calcium manganese vanadium oxide (Ca2MnVO6) in P4/mmm was studied in GGA-PBE, where its mean atomic volume equals 10.9 Å³ per atom.

Within GGA-PBE, α′-CoFe (-2% equibiaxial strain in (001)) is found to have a net spin moment of 2.21 μB/atom. In experiments on CoFe (Pm-3m), the net moment is 2.42 μB/atom (at room temperature, by vibrating sample magnetometry, on an annealed powder).

Within GGA-PBEsol, iron nickel nitride (FeNiN) in P4/mmm (+0.5% equibiaxial strain in (001)) is found to have a mean atomic volume of 9.4 Å³ per atom.

As4Ga5P in R3m (+1% equibiaxial strain in (0001)) was studied in GGA-PBE, where its unit-cell edge length a equals 4.071 angstrom, its c lattice constant equals 49.13 angstrom, its theoretical density equals 4.798 g/cc, its avg. NN distance rNN equals 2.465 angstrom, its shortest P–neighbor distance in the first coordination shell equals 2.390 angstrom and its longest P bond length in the first coordination shell equals 2.462 angstrom.

Ge2Si3Sn in P3m1 (under biaxial strain of +1% in the (0001) plane, other dimensions fixed) was studied in WC, where its strain-induced change in total energy equals 2.536 meV atom⁻¹ and its direction-averaged in-plane stress σip (positive for tension) equals 1.728 GPa.

A 2D form of bismuth selenide was studied in HSE06@PBE, where its computed E_gap equals 1.42 eV.

Within r²SCAN, 4H-silicon carbide (+1.5% equibiaxial strain in (0001)) is found to have a mean atomic volume of 10.7 Å³ per atom. As measured, unstrained SiC (R3m) has a volume of 10.36 Å³/atom (diffraction).

MgCr2S4 in Fd-3m (on the lattice of CdCr2S4) was studied in GGA-PBEsol, where its net spin moment equals 0.86 μB/atom.

LaAu2Si2 in I4/mmm (-0.5% biaxial strain in the (001) plane) was studied in GGA-PBEsol, where its DOS within ~0.2 eV of EF equals 0.265 states/eV per atom, its strain-induced change in total energy equals 0.490 meV atom⁻¹ and its direction-averaged in-plane stress σip (positive for tension) equals -0.835 GPa.

indium aluminum antimonide (InAl2Sb3) in I-4m2 was studied in GGA-PBEsol, where its C33 equals 72.61 GPa, its C44 equals 33.02 GPa, its Voigt-Reuss-Hill Poisson ratio ν_VRH equals 0.280, its theoretical Vickers hardness (Hv, empirical model) equals 3.901 GPa, its polycrystalline longitudinal sound velocity equals 4.209 km/s and its polycrystalline shear wave velocity equals 2.328 km/s.

cubic germanium selenide was studied in GGA-PBE, where its unit-cell edge length a equals 5.660 angstrom, its theoretical density equals 5.554 g/cc and its avg. NN distance rNN equals 2.830 angstrom. In the lab, it shows a = 5.73 Å (high-temperature cubic B1). In the lab, GeSe (orthorhombic, Pnma) shows a density of 5.6 g/cm³ (298 K).

Within DFT-LDA, sodium silver chloride (NaAgCl2) in P-3m1 is found to have a computed E_gap of 1.58 eV.